First-principles data

We ran HSE06 on Va_Te (q = 0) (next to 3 Sb) in a sheet of SbInSeTe2 (35-atom supercell) (remark: doubtful) and found that its E_vac − E_CBM is 4.3 eV.
When the (0 1 0) surface plane of MnP-type NiGe (5.1 Å thick film) is calculated with RPBE, the E_surf is 1.3 J/m2.
When Bi_Si in Ru4GeSi3 (R3) (1 out of 12) is calculated with PBEsol, the substitutional energy is 3.7 eV.
We ran PBE on the (0 0 1) surface plane of baddeleyite-type TiO2 (12.3 Å thick film) (remark: doubtful: it includes the strain energy of another functional's geometry) and found that its E_surf is 0.6 J/m2. Experiment gives TiO2 (rutile, P42/mnm) a mean surface energy of 2.2 J/m² (calorimetry).
We ran PBEsol on K2GeF6 (P-3m1) and found that its volume per atom is 14 A^3/atom. Measurements on it find a volume of 14.13 Å³/atom (diffraction).
We ran PBE on the (1 0 0) surface plane of α-cristobalite SiO2 (4.9 Å thick film) and found that its E_vac − E_CBM is 2.9 eV. Experiment gives SiO2 (amorphous) an electron affinity of 0.9 eV (300 K, approximate).
We ran r2SCAN on CuAu-ordered AlGaAs2 (P-4m2) and found that its volume per atom is 23 A^3/atom.
We ran PBE on Bi_Sn (next to 2 Au and 4 Cu) in AuCu3Sn4 (P2/m) (1 out of 16) and found that its substitutional energy is 0.3 eV.
When the (110) surface of NiCu5 (P4/mmm) (3.6 Å film) is calculated with EAM (force field), the E_surf is 2.3 J/m2.
We ran LDA on Ti2SiGe (C2/m) (remark: doubtful: it includes the strain energy of another functional's geometry) and found that its formation energy is -0.6 eV/atom.
When O_i (q = 0) in TaMo3S8 (Pmm2) (24-atom supercell) is calculated with PBE+D3(BJ), the density of states within about 0.4 eV of the Fermi energy is 0.221 states/eV per atom.
We ran PBEsol on InGa2AlP4 (Amm2) and found that its directional harmonic mean hole mass ⟨1/mh*⟩⁻¹ is 0.239 m_e.
We ran PET-OMat-S (machine-learned potential) on the (0 0 1) surface plane of NiS (Fm-3m) (11.6 Å thick film) and found that its E_surf is 0.3 J/m2.
When the (0 0 1) surface plane of monoclinic Li2CO3 (8.7 Å thick film) is calculated with HSE06@PBE, the calculated band gap Eg is 6.7 eV. When bulk Li2CO3 (C2/c) is measured, the optical gap is 7.5 eV (roughly, between 7.1 and 7.6 eV by the onset's assumed shape, at 295 K, by reflection electron energy loss spectroscopy).
When SiGeN2O (Cc) is calculated with SevenNet-0 (machine-learned potential), the mixing energy relative to Ge2N2O and Si2N2O in the Cmc21 structure is 0.723 meV/atom.
When the (001) surface of W2C (Pbcn) (10.4 Å film) is calculated with r2SCAN, the density of states within about 0.2 eV of the Fermi energy is 0.583 states/eV per atom.
We ran WC on Ti_i (q = 0) in TiMoC (P3m1) (27-atom supercell, referenced to the pure elements) (remark: doubtful: it includes the strain energy of another functional's geometry) and found that its defect formation enthalpy ΔHf is 5.3 eV.
When In2AlSb3 (P3m1) is calculated with PBE, the lattice parameter along the a axis is 4.595 Å and the unit cell dimension c is 22.55 Å.
We ran WC on CuGaSSe (Cc) (+0.75% biaxial strain in the (001) plane, {001} in the parent tetragonal cell) and found that its calculated largest energy gap near the Fermi level is 0.245 eV and its calculated energy gap between occupied and unoccupied states is 0.245 eV. As measured, unstrained CuGaSSe (I-42d) has an optical gap of 1.92 eV (temperature not clearly stated, probably 77 K, absorption).
When the (110) surface of RhNiAl2 (P4/mmm) (6.2 Å film) is calculated with SevenNet-l3i5 (machine-learned potential), the E_surf is 1.6 J/m2.
When TiWO5 (Pmn21) is calculated with MACE-MPA-0 (machine-learned potential), the lowest zone-centre optic mode frequency (negative when imaginary) is 35.96 cm-1.
We ran PET-OMAD-S (machine-learned potential) on CdMgZn2Te4 (Pm) and found that its transverse wave speed cT in a polycrystalline solid is 1.766 km/s and its Debye temperature from elastic wave velocities is 187.9 K.
We ran PET-OMat-S+D3(BJ) (machine-learned potential) on HfSn2S6 (R-3) and found that its volume per atom is 22 A^3/atom.
When a 2D sheet of WSSe (Cm) (2 monolayers) is calculated with HSE06@PBE (remark: doubtful), the E_vac − E_CBM is 3.6 eV.